DFT results

Q: What does r²SCAN give for CaPd7 (No. 225)?
A: The volume is 15.8 Å³ per atom.

Q: What does PBEsol give for Pt2IBr3 (No. 1) (-3% biaxial strain parallel to (001), zero out-of-plane strain) (remark: without LO-TO splitting)?
A: The highest zone-center phonon is 244 cm⁻¹.

Q: What does r²SCAN give for YWN3 (No. 6) (+2.4% biaxial strain parallel to (001))?
A: The theoretical band gap is 1.44 eV.

Task: estimate the PBEsol result for SrBO3 (No. 1) (in the unit cell of BaBO3).
Answer: lowest optical phonon at the zone centre (negative if imaginary) 67.17 cm⁻¹, mean electronic relative permittivity 2.706 and long-wavelength refractive index (mean over directions) 1.645

Q: What does BEEF-vdW give for MoSSe (No. 8)?
A: The volume is 20.9 Å³ per atom.

Q: What does r2SCAN+D3(BJ) give for ZrMo2C2 (No. 71)?
A: The volume is 13.2 Å³ per atom.

Task: estimate the PBEsol result for LaYTl2Te2S2 (P2/m) (remark: doubtful: the cell and its end members may not have kept one structure).
Answer: energy of mixing from LaYTl2S4 and LaYTl2Te4 in the P2/m structure 78.81 meV/atom

Q: What does PBEsol give for LuNi (No. 221)?
A: The electron-phonon coupling constant λ is 0.253 and the electrons' mean free path at 300 K is 10.23 nm.

Task: estimate the r²SCAN result for Cu3AsS4 (No. 215) (+2.4% biaxial strain parallel to (001), zero out-of-plane strain).
Answer: mean distance to the nearest neighbour 2.309 Å, shortest distance from S to its first shell of neighbours 2.304 Å and longest distance from S to its first shell of neighbours 2.339 Å

Task: estimate the LDA result for CdSnF6 (No. 149).
Answer: volume 13.7 Å³ per atom
Experimentally, CdSnF6 (R-3) has a volume of 15.06 Å³/atom (diffraction).

Q: What does r²SCAN give for In3Ir2Ag (No. 123) (in the unit cell of Cd3Ir2Ag)?
A: The theoretical band gap is 0.00 eV.

Q: What does MACE-MPA-0+D3(BJ) (machine-learned potential) give for Hg6BeS2Se5 (No. 160) (remark: without LO-TO splitting)?
A: The highest zone-center phonon is 518 cm⁻¹.

Task: estimate the SCAN result for SrRhZnAl2 (No. 107) (remark: doubtful: it includes the strain energy of another functional's geometry).
Answer: formation energy -0.59 eV per atom

Task: estimate the SOGGA result for SrZn2GeSi (No. 42).
Answer: density of states within about 0.4 eV of the Fermi level 0.227 states/eV per atom

Q: What does r2SCAN+D3(BJ) give for In2Se2BrI (No. 8) (remark: doubtful)?
A: The hole mass (harmonic mean over directions) is 0.604 m_e.

Task: estimate the PBEsol result for Hg2SiTe4 (No. 121) (remark: doubtful).
Answer: static dielectric constant 17.7

Task: estimate the r2SCAN+SOC result for AlGa11 (Cm).
Answer: density of states within about 0.4 eV of the Fermi level 0.226 states/eV per atom

Task: estimate the PBEsol result for Al4NAs2Sb (No. 82).
Answer: formation energy -0.42 eV per atom

Task: estimate the r²SCAN result for KBeSb (No. 187).
Answer: hole mass (harmonic mean over directions) 0.300 m_e

Q: What does r²SCAN give for MoCo3Si4 (No. 146) (remark: without LO-TO splitting)?
A: The highest zone-center phonon is 455 cm⁻¹.

Task: estimate the WC result for B2 CdO.
Answer: volume 11.9 Å³ per atom
In the lab, CdO (Fm-3m) shows a volume of 12.95 Å³/atom (diffraction).

Q: What does r²SCAN give for MgHf2In (No. 12)?
A: The volume is 21.2 Å³ per atom.

Task: estimate the PBEsol result for Sr2Ir2GaSn (No. 99).
Answer: resistivity times mean free path, ρλ (in the basal plane) 20.96 10⁻¹⁶ Ω m², resistivity times mean free path, ρλ (along c) 24.92 10⁻¹⁶ Ω m², Poisson's ratio (Hill average) 0.234, longitudinal speed of sound in a polycrystal 3.395 km/s, transverse speed of sound in a polycrystal 1.999 km/s and elastic Debye temperature 228.5 K

Q: What does OFR2 give for ZrNbWPd (Immm) (+2% uniaxial strain along [010], other dimensions held)?
A: The density of states within about 0.2 eV of the Fermi level is 0.861 states/eV per atom.

Task: estimate the OFR2 result for Y2Cu2Zn (No. 71) (in the unit cell of Y2Pt2Zn).
Answer: theoretical band gap 0.00 eV

Q: What does r²SCAN give for InAsS4 (I-4)?
A: The electron effective mass is 0.88 electron masses.

Q: What does r²SCAN give for Ga5AlAs4Sb2 (Pmm2) (remark: without LO-TO splitting)?
A: The highest zone-center phonon is 349 cm⁻¹.

Q: What does PET-OMat-S (machine-learned potential) give for RbLiO (No. 129)?
A: The elastic constant C11 is 62.27 GPa, the elastic constant C12 is 9.38 GPa, the elastic constant C13 is 0.43 GPa, the elastic constant C33 is 0.69 GPa and the elastic constant C44 is 0.20 GPa.

Q: What does r²SCAN give for Ag2SrO2 (C2/c) (remark: doubtful)?
A: The mean electronic relative permittivity is 5.494 and the long-wavelength refractive index (mean over directions) is 2.344.

Task: estimate the HSE03 result for Sc4CS2 (No. 65).
Answer: theoretical band gap 0.00 eV

Q: What does DD-r2SCANH give for MgB2SeS3 (Cm) (+2.25% biaxial strain in the (100) plane, other dimensions held)?
A: The theoretical band gap is 3.41 eV.

Task: estimate the AM05 result for TaCrC (No. 156) (+1.5% biaxial strain parallel to (11-20)).
Answer: volume 11.8 Å³ per atom